DFT results

Compound & Symmetry & Case & Theory & Remark & Result & experimental value \\
\hline
rock-salt stannous sulfide & Fm$\bar{3}$m & - & PBE & - & longitudinal acoustic velocity (polycrystalline average) 4.433 km s⁻¹; S-wave velocity of the polycrystalline material 2.557 km s⁻¹; Debye characteristic temperature from elastic data 287.4 K & SnS (Pnma): longitudinal speed of sound = 3715 m/s (ultrasonic pulse echo), transverse speed of sound = 1701 m/s, or 1.701 km/s (ultrasonic pulse echo); SnS (orthorhombic, Pnma): Debye temperature = 270 K (80 K) \\
NbFe6Ge6 & P6/mmm & - & PBEsol & - & magnetic moment 0.61 Bohr magnetons per atom & - \\
TaNbN$_{2}$ & C2 & - & PET-OMat-S (machine-learned potential) & - & atomic volume 11.0 Å³/atom & - \\
MoSeS & P-6m2 & - & GFN1-xTB (tight binding) & doubtful: it relaxed to a cell whose proportions differ from the given one's by over 8% & atomic volume 19.1 Å³/atom & - \\
Zn4SnSiO8 & I-4 & - & PBEsol & - & effective mass of electrons 0.25 m_e & - \\
half-Heusler ZrCoBi & - & - & PBE & without LO-TO splitting & highest-frequency Γ mode without LO–TO splitting 210 cm⁻¹ & - \\
nickel dichloride & P4$_{2}$nm & - & LDA & - & atomic volume 16.7 Å³/atom & NiCl2 (R-3m): volume = 20.31 Å³/atom (diffraction) \\
B2 TiAu & Pm-3m & - & PBE & - & atomic volume 17.5 Å³/atom & volume = 17.23 Å³/atom (diffraction) \\
LiNbO3-type magnesium metastannate & - & - & GW (G0W0@PBE) & - & calculated E$_{g}$ (direct) 4.239 eV & - \\
CdBeSeTe & P3m1 & - & PBE & - & calculated bandgap 1.20 eV & - \\
ZrOHCl & Pmm2 & ε$_{biax}$ = +1.6% in the (001) plane & SCAN & - & average DOS within approximately ±0.2 eV of the Fermi level 0.492 states/eV per atom; average Fermi velocity 2.195 10⁵ m/s & - \\
Sr2InTaO6 & C2/m & +2% biaxial strain in the (100) plane & PBE & - & largest Sr–ligand distance in the first coordination shell 2.664 angstrom; strain component in the direction normal to (100) -1.406 % & - \\
InSc$_{2}$AlO$_{6}$ & R3 & biaxially strained by +1.5% in the (0001) plane, cell otherwise fixed & PBEsol & doubtful: it includes the strain energy of another functional's geometry & energy difference ΔE with respect to the unstrained lattice -4.193 meV atom⁻¹ & - \\
Mg17La2 & P63/mmc & -2% biaxial strain in the (11-20) plane & PBE & - & lattice constant a 10.23 angstrom; length of lattice vector c 9.951 angstrom; mass density 2.506 g/cm^3; mean NN distance 3.009 angstrom; minimum first-shell distance around La 3.479 angstrom; largest La–ligand distance in the first coordination shell 3.993 angstrom & unstrained Mg17La2 (hexagonal, P63/mmc): a = 10.36, c = 10.24 Å \\
CoCuAl$_{2}$ & Cmme & ε$_{biax}$ = -1.5% in the (001) plane & PBE & - & largest Co–ligand distance in the first coordination shell 3.056 angstrom & - \\
rutile ruthenium oxide & - & - & r²SCAN & - & calculated bandgap 0.00 eV & band gap = 0 eV (rutile, metallic, no gap) \\
RhCo$_{3}$Pt & R3m & - & PBEsol & - & magnetic moment 1.17 Bohr magnetons per atom & - \\
SnSi$_{5}$ & I$\bar{4}$m2 & at the lattice parameters of GeSi$_{5}$ & PBEsol & - & mean NN distance 2.340 angstrom; mean Sn-site bond distance (CN = 4) 2.482 angstrom & - \\
HfZrTiSe$_{6}$ & - & sheet, isotropic in-plane strain of +1.5% & LAK & - & electron affinity 5.17 eV & - \\
barium iron tantalate & P4/mmm & - & MACE-MPA-0 (machine-learned potential) & not the ground state & B$_{0}$ 141 GPa & - \\
Zn$_{3}$CTe & Pmmm & - & LDA & - & largest Te–ligand distance in the first coordination shell 2.696 angstrom & - \\
aluminium oxide & R$\bar{3}$ & - & rigid-ion Morse (force field) & - & E − E(Cmc21) -135.4 meV atom⁻¹ & - \\
GaB3N2P2 & Pmm2 & - & rev-vdW-DF2 & - & ΔH$_{f}$ -0.08 eV/atom & - \\
MgGeSi$_{2}$As$_{4}$ & I$\bar{4}$ & - & PET-OMat-S (machine-learned potential) & - & elastic stiffness c11 86.15 GPa; elastic stiffness c12 49.91 GPa; elastic stiffness c13 39.80 GPa; elastic stiffness c33 42.13 GPa; elastic stiffness c44 15.04 GPa & - \\